{"compound": "Cd2Zn3O5", "space_group": "R3m", "method": "PBE0", "computed minimum direct energy gap [eV]": 2.162, "expt.": "Cd0.4Zn0.6O (alloy, wurtzite, P63mc): optical gap 2.95 eV (direct, electrodeposited polycrystalline film, optical transmission)"}
{"compound": "MgTe", "space_group": "P42/mnm", "system": "4 GPa", "method": "GW (G0W0@r2SCAN)", "remark": "doubtful: the result may have an error that comes from the set-up or the analysis", "computed minimum direct energy gap [eV]": 1.564, "expt.": "MgTe (F-43m) at ambient pressure: band gap 3.6 eV"}
{"compound": "MgO2", "space_group": "Cmcm", "method": "BLYP", "computed minimum direct energy gap [eV]": 2.141, "expt.": "MgO2 (Pa-3): optical gap 4.41 eV (nanostructure, UV-Vis absorption)"}
{"compound": "Mg2Sb3As", "space_group": "C2", "method": "HSE06", "computed minimum direct energy gap [eV]": 1.385}
{"compound": "YScO2S", "space_group": "P4mm", "method": "HSE06", "computed minimum direct energy gap [eV]": 4.490}
{"compound": "InGa5AlP7", "space_group": "R3m", "system": "lattice fixed to that of InGa5AlAs7", "method": "r2SCAN0+SOC", "computed minimum direct energy gap [eV]": 2.466}
{"compound": "RbNaZnO2", "space_group": "C2/c", "system": "lattice fixed to that of KNaZnO2", "method": "HSE06", "computed minimum direct energy gap [eV]": 3.599}
{"compound": "Li2CdSnBr6", "space_group": "R3", "method": "HSE06", "computed minimum direct energy gap [eV]": 3.495}
{"compound": "Cu2SiS3", "space_group": "Imm2", "method": "DD-PBE0", "computed minimum direct energy gap [eV]": 1.112, "expt.": "Cu2SiS3 (Cc): band gap 2.56 eV (powder)"}
{"compound": "Rb2ZrF6", "space_group": "Fm-3m", "method": "PBEsol", "computed minimum direct energy gap [eV]": 7.164}
{"compound": "ZrSnPtS6", "space_group": "P3m1", "method": "LC-ωPBE", "computed minimum direct energy gap [eV]": 6.656}
{"compound": "Cs2ZnCl4", "space_group": "I4/mmm", "method": "PBE0", "computed minimum direct energy gap [eV]": 5.742}
{"compound": "BaCu2GeS4", "space_group": "P3121", "system": "+1.6% biaxial strain in the (0001) plane, other dimensions held", "method": "revPBE0", "computed minimum direct energy gap [eV]": 3.104, "expt.": "unstrained BaCu2GeS4 (P3121): band gap 2.47 eV (powder)"}
{"compound": "Y2Se3", "space_group": "R-3c", "system": "lattice fixed to that of Sc2Se3", "method": "DD-r2SCANH+SOC", "computed minimum direct energy gap [eV]": 3.017}
{"compound": "TeOF2", "space_group": "Pca21", "method": "DD-RSH-CAM", "computed minimum direct energy gap [eV]": 6.408}
{"compound": "RbKAs2F8", "space_group": "C2", "method": "HISS+SOC", "computed minimum direct energy gap [eV]": 7.119}
{"compound": "YInW2O8", "space_group": "P-3m1", "method": "PBEsol", "computed minimum direct energy gap [eV]": 3.561}
{"compound": "ZnS", "space_group": "I4/m", "method": "PBEsol", "computed minimum direct energy gap [eV]": 2.097, "expt.": "ZnS (sphalerite, F-43m): band gap 3.8 eV (p-type)"}
{"compound": "Ga3Al2N5", "space_group": "I-4m2", "method": "HSE06", "computed minimum direct energy gap [eV]": 3.804, "expt.": "Al0.4Ga0.6N (alloy, wurtzite, P63mc): band gap 4.22 eV (film, 295 K, optical transmission)"}
{"compound": "MgCdZnTe3", "space_group": "P1", "method": "AM05", "computed minimum direct energy gap [eV]": 1.587}
{"compound": "CaPbF6", "space_group": "Fm-3m", "method": "GW (G0W0@r2SCAN)", "computed minimum direct energy gap [eV]": 7.500}
{"compound": "CaBi2HfO6", "space_group": "R3", "system": "-3.6% equibiaxial strain in (0001), other strain components zero", "method": "BEEF-vdW", "computed minimum direct energy gap [eV]": 3.311}
{"compound": "Ga2BP3", "space_group": "P3m1", "system": "+2.4% strain along the [0001] axis, no transverse cell relaxation", "method": "B3LYP", "computed minimum direct energy gap [eV]": 2.192}
{"compound": "SnS2", "space_group": "Fd-3m", "system": "-3.6% axial strain in the [001] direction", "method": "TASK", "computed minimum direct energy gap [eV]": 1.933, "expt.": "unstrained SnS2 (CdI2 type (C6), P-3m1): smallest direct gap 2.88 eV (direct transition, optical absorption)"}
{"compound": "Fr2ZnCdI6", "space_group": "P-3m1", "method": "HSE06", "computed minimum direct energy gap [eV]": 3.026}
{"compound": "CuCd2GaTe4", "space_group": "I-42m", "method": "HSE06", "computed minimum direct energy gap [eV]": 1.278}
{"compound": "Tl2SCl4IBr", "space_group": "I4mm", "system": "lattice fixed to that of Cs2SCl4IBr", "method": "evGW@r2SCAN", "computed minimum direct energy gap [eV]": 3.990}
{"compound": "AlIn3S2Se4", "space_group": "Cm", "method": "HSE06", "computed minimum direct energy gap [eV]": 2.306}
{"compound": "InPS2Se2", "space_group": "P1", "method": "PBEsol", "computed minimum direct energy gap [eV]": 1.939}
{"compound": "SrMgO2", "space_group": "P4/nmm", "system": "on the lattice of BaMgO2", "method": "r2SCAN+rVV10", "computed minimum direct energy gap [eV]": 3.518}
{"compound": "BeCu2SnTe4", "space_group": "I-4", "system": "-2.4% axial strain in the [100] direction", "method": "HISS", "computed minimum direct energy gap [eV]": 1.427, "ΔE vs. the undeformed cell [meV atom⁻¹]": 2.483, "σ_uniaxial (tensile > 0) [GPa]": -1.205}
{"compound": "Li2O", "space_group": "Fm-3m", "system": "+6.75% shear strain between [001] and [110]", "method": "r2SCAN+D3(BJ)", "computed minimum direct energy gap [eV]": 6.277}